Simulation summary

Q: What does LAK give for SrTiO3 (strontium titanate) in I4/m, no. 87 (+2% isotropic strain within the (001) plane)?
A: The calculated band gap is 3.23 eV.
In experiments on unstrained SrTiO3 (Pm-3m), the band gap is 3.2 eV (powder, photoelectrochemical photocurrent spectrum).